DFT results

| Crystal | Symmetry | Case | Method | Remark | Result | experiment |
|---|---|---|---|---|---|---|
| Mg3GeO4 | Cmmm | - | MACE-MPA-0 (machine-learned potential) | - | volume per atom 11 A^3/atom | - |
| Al4As3Sb | R3m | at 2 GPa | GFN1-xTB (tight binding) | - | lowest zone-centre optic mode frequency (negative when imaginary) -34.18 1/cm | - |
| W4SSe7 | P3m1 | - | PBE+D3(BJ) | - | volume per atom 20 A^3/atom | - |
| Na2TaNbO6 | R3 | -0.75% biaxial strain in the (0001) plane | PBE | - | calculated bandgap 4.3 eV | - |
| Sn2CGe | P63mc | - | LDA | - | DOS near E_F (about ±0.2 eV) 0.150 states/eV per atom | - |
| Si2GeSn | R3m | - | PET-MAD-S 1.6 (machine-learned potential) | - | formation energy from the elements 0.1 eV/atom | - |
| alpha-cristobalite GeO2 | P41212 | - | HSE06@PBE | - | calculated bandgap 5.3 eV | GeO2 (amorphous): optical gap = 5.6 eV (absorption edge, fused glass) |
| NiZnSn8 | C222 | - | PET-OMat-S (machine-learned potential) | - | formation energy from the elements 0.0 eV/atom | - |
| Cs2AgSbCl6 double perovskite | Fm-3m | - | TPSS | - | volume per atom 32 A^3/atom | volume = 30.32 Å³/atom (213 K, diffraction) |
| berlinite AlPO4 | P3121 | - | PBEsol | - | calculated minimum direct energy gap 5.577 eV | - |
| InGaSTe | Pmn21 | - | PBEsol | - | conduction-band effective mass 0.24 m0 | - |
| B5P3As2 | R3m | +1% biaxial strain in the (0001) plane | LDA | - | hole effective mass (harmonic mean over directions) 0.276 m0; elastic strain energy 3.182 meV/atom; mean in-plane normal stress in the tension-positive convention 4.140 GPa | - |
| 3R-MoS2 | R3m | - | PBE+D3(BJ) | - | cell parameter a 3.153 Å; lattice constant c 17.99 Å; mass density 5.147 g/cc; mean nearest-neighbor separation 2.400 Å; d_min(Mo–first shell) 2.399 Å; longest Mo–neighbour distance in the first coordination sphere 2.400 Å | a = 3.16, c = 18.45 Å (molybdenite-3R), density = 5.0098 g/cm³ (3R, single crystal) |
| PtNiSi2 | Pmn21 | +3% uniaxial strain along [010] | PBEsol | - | cell parameter a 3.436 Å; b lattice parameter 5.500 Å; lattice constant c 5.738 Å; mass density 9.491 g/cc; mean nearest-neighbor separation 2.347 Å; d_min(Ni–first shell) 2.340 Å | - |
| MnFe2Pt2Ni7 | Pmmm | +2% uniaxial strain along [001] | PBE | - | magnetic moment per atom 1.2 μ_B/atom | - |
| GdO | R3m | - | PBEsol | - | highest spin moment of any atom 6.770 μ_B | - |
| KTiZr2O6 | P4/mmm | - | LDA | - | magnetic moment per atom 0.1 μ_B/atom | - |
| Ca2CoAg | P4/mmm | - | revPBE | - | magnetic moment per atom 0.2 μ_B/atom | - |
| MgZnPI | P3m1 | - | PBEsol | doubtful | low-frequency dielectric constant 13 | - |
| Al3AgSn | Cm | at 2.5 GPa | SevenNet-l3i5 (machine-learned potential) | doubtful | volume per atom 19 A^3/atom | - |
| Te | Pm-3m | +2.25% shear strain between [100] and [001] | revPBE | - | DOS near E_F (about ±0.2 eV) 0.540 states/eV per atom; average electron speed at the Fermi level 16.11 10⁵ m/s | - |
| Ta5P6 | P63/mcm | +1.5% biaxial strain in the (10-10) plane | PBEsol | - | lattice constant c 11.78 Å; mass density 9.891 g/cc; mean nearest-neighbor separation 2.493 Å; d_min(Ta–first shell) 2.491 Å; longest Ta–neighbour distance in the first coordination sphere 2.590 Å; ε_zz (z normal to the (10-10) plane) -0.986 % | - |
| KCuZrS3 | Cmcm | +1% biaxial strain in the (100) plane | CHGNet 0.3.0 (machine-learned potential) | - | elastic strain energy 0.868 meV/atom; mean in-plane normal stress in the tension-positive convention 0.635 GPa | - |
| novgorodovaite (CaCH2O3Cl) | - | +2% biaxial strain in the (001) plane, other dimensions held | PBEsol | - | calculated minimum direct energy gap 3.670 eV | - |
| ZrSe2 | - | 2D form | PBEsol | - | lowest zone-centre optic mode frequency (negative when imaginary) 103.3 1/cm | - |
| 9R Li | R-3m | - | PBEsol | - | cell parameter a 3.057 Å; lattice constant c 22.30 Å; mass density 0.575 g/cc; mean nearest-neighbor separation 3.042 Å; minimum nearest-neighbour distance for Li 3.042 Å | a = 3.101, c = 22.765 Å (20 K, diffraction); Li (Im-3m): density = 0.534 g/cm³ (specific gravity) |
| CaTiMoO6 | P312 | - | PBEsol | - | conduction-band effective mass 2.42 m0 | - |
| MgSiO3 | C2/m | - | rigid-ion Morse (force field) | - | arithmetic mean of the Voigt and Reuss shear moduli 81.19 GPa; Young's modulus E in the Hill approximation 205.2 GPa; ν_H 0.264; longitudinal acoustic velocity (polycrystalline average) 8.777 km s⁻¹; aggregate shear-wave velocity V_S 4.972 km s⁻¹; elastic Debye temperature θ_D 760.2 K | MgSiO3 (bridgmanite, Pnma): transverse speed of sound = 6.69 km/s; MgSiO3 (enstatite, Pbca): Poisson's ratio = 0.22, Debye temperature = 731 K (298 K, from elastic constants, from room-temperature elastic moduli); MgSiO3 (perovskite, Pnma): shear modulus = 177 GPa (298 K, Brillouin scattering), longitudinal speed of sound = 10.86 km/s (298 K, ultrasonic); MgSiO3 (phase not stated): Young's modulus = 90 GPa (ceramic) |
| Sr2MgWO6 | P4/mcc | - | PBE | - | energy difference ΔE with respect to the I4/m ordered configuration 94.81 meV/atom | - |
| SnGe | R-3m | -1.5% biaxial strain in the (0001) plane | PBEsol | - | volume per atom 28 A^3/atom | - |
| AuCuSn2 | Imm2 | - | PBEsol | - | volume per atom 20 A^3/atom | - |
| Ni4AgCuSn2 | R-3m | -0.8% biaxial strain in the (0001) plane | PBE | - | volume per atom 14 A^3/atom | - |